DFT results

| Crystal | Symmetry | Functional | Result | observed |
|---|---|---|---|---|
| EuCd2P2 | P-3m1 | BEEF-vdW | unit-cell parameter a 4.390 Å; cell length c 7.188 Å | a = 4.324, c = 7.179 Å (powder X-ray diffraction) |
| K3CdB5O10 | P21/c, no. 14 | LAK | average volume per atom 13.4 Å³ per atom | volume 13.75 Å³/atom (296 K, diffraction) |